Computed values

PET-OMat-S (machine-learned potential) run on L12 Pt₃Zn in No. 221 finished: average volume per atom = 15.1 Å³ per atom; vs lab value: volume = 14.75 Å³/atom (diffraction)
r2SCAN run on Cd3BiNAs2 in P-6m2, at 6 GPa finished: average volume per atom = 24.3 Å³ per atom
PBE+D3(BJ) run on zirconium(IV) sulfide (ZrS₂) in No. 186 finished: average volume per atom = 22.1 Å³ per atom
r2SCAN run on Nb₅MoCN₅ in No. 156, pressure: 8 GPa finished: average volume per atom = 10.5 Å³ per atom
GFN1-xTB (tight binding) run on Ge₄PbC₃ in No. 156 finished: average volume per atom = 16.9 Å³ per atom
r2SCAN run on TiHfN in No. 6 finished: average volume per atom = 13.8 Å³ per atom
PET-OMAD-S (machine-learned potential) run on Al₂Ga₃ScN₆ in No. 8 finished: average volume per atom = 11.5 Å³ per atom
PBE run on ScYBN₃ in No. 156 finished: average volume per atom = 10.5 Å³ per atom
PET-MAD-S 1.6 (machine-learned potential) run on GaAgSeTe in No. 156 finished: average volume per atom = 28.3 Å³ per atom
r2SCAN run on Pt₃Co₂Si₁₀ in No. 139, (001)-plane biaxial strain: +2.4% finished: average volume per atom = 14.7 Å³ per atom
MACE-MPA-0 (machine-learned potential) run on InNaS₂ in No. 166 finished: average volume per atom = 21.5 Å³ per atom; vs lab value: volume = 20.76 Å³/atom (diffraction)
PBE run on RuLiF₆ in No. 148 finished: average volume per atom = 13.8 Å³ per atom
PBE+D3(BJ) run on Rb₅PH₂ in No. 123 finished: average volume per atom = 36.6 Å³ per atom
PET-MAD-S 1.6 (machine-learned potential) run on PdPt₃Ge₂Si₂ in No. 6, uniaxially strained by +0.8% along [001] finished: average volume per atom = 15.8 Å³ per atom
SevenNet-l3i5 (machine-learned potential) run on α-Ti in P63/mmc finished: average volume per atom = 17.4 Å³ per atom; vs lab value: volume = 17.64 Å³/atom (diffraction)
PET-MAD-S 1.6 (machine-learned potential) run on CuAu-ordered GaAs₀.₅P₀.₅ finished: average volume per atom = 21.5 Å³ per atom
PET-OMat-S (machine-learned potential) run on zinc sulphate (ZnSO₄) in No. 216, pressure: 1.5 GPa finished: average volume per atom = 19.8 Å³ per atom; vs lab value: ZnSO4 (Pnma) at ambient pressure: volume = 11.48 Å³/atom (diffraction)
PBE run on Ag₃Mg in No. 65 finished: average volume per atom = 18.1 Å³ per atom; vs lab value: Ag3Mg (Pm-3m): volume = 17.34 Å³/atom (diffraction)
PBEsol run on ordered AlP₀.₂₅As₀.₅Sb₀.₂₅ in No. 8 finished: average volume per atom = 23.7 Å³ per atom
PW91 run on Ni2SSe in P3m1 finished: average volume per atom = 17.5 Å³ per atom
PBEsol run on Cu₂MoTi in No. 99 finished: average volume per atom = 13.7 Å³ per atom
rigid-ion Morse (force field) run on Ba3ZrSn2O9 in Cmmm finished: average volume per atom = 14.3 Å³ per atom
PBEsol run on RhCuAl4 in P4/mmm finished: average volume per atom = 16.3 Å³ per atom
r2SCAN run on ordered Y₃In₀.₅Al₀.₅N₄ in No. 12 finished: average volume per atom = 13.6 Å³ per atom
r2SCAN run on Ga3AlAs3Sb in Cm, -1.6% uniaxial strain along [001] finished: average volume per atom = 24.1 Å³ per atom
rev-vdW-DF2 run on diphosphorus trioxide (P₂O₃) in No. 227 finished: average volume per atom = 16.6 Å³ per atom; vs lab value: P2O3 (P21/m): volume = 16.60 Å³/atom (diffraction)
MACE-MPA-0 (machine-learned potential) run on MnPt₂Ni₉ in No. 123 finished: average volume per atom = 12.0 Å³ per atom
PET-OMat-S (machine-learned potential) run on Ni₇PdCoFe₃ in No. 25, (001)-plane biaxial strain: +0.75% finished: average volume per atom = 11.5 Å³ per atom
PBE run on Al₃Ga₄As₇ in No. 8, ordered Cm structure with 52% unlike-atom pairs finished: average volume per atom = 23.8 Å³ per atom
r2SCAN run on LaBaAlTiO6 in F-43m finished: average volume per atom = 11.8 Å³ per atom
MACE-MPA-0+D3(BJ) (machine-learned potential) run on ordered Ge₀.₅Si₀.₅C in No. 187, (0001)-plane biaxial strain: +0.75% finished: average volume per atom = 15.5 Å³ per atom
PET-OMat-S (machine-learned potential) run on AgK₅Se₃ in No. 189 finished: average volume per atom = 37.8 Å³ per atom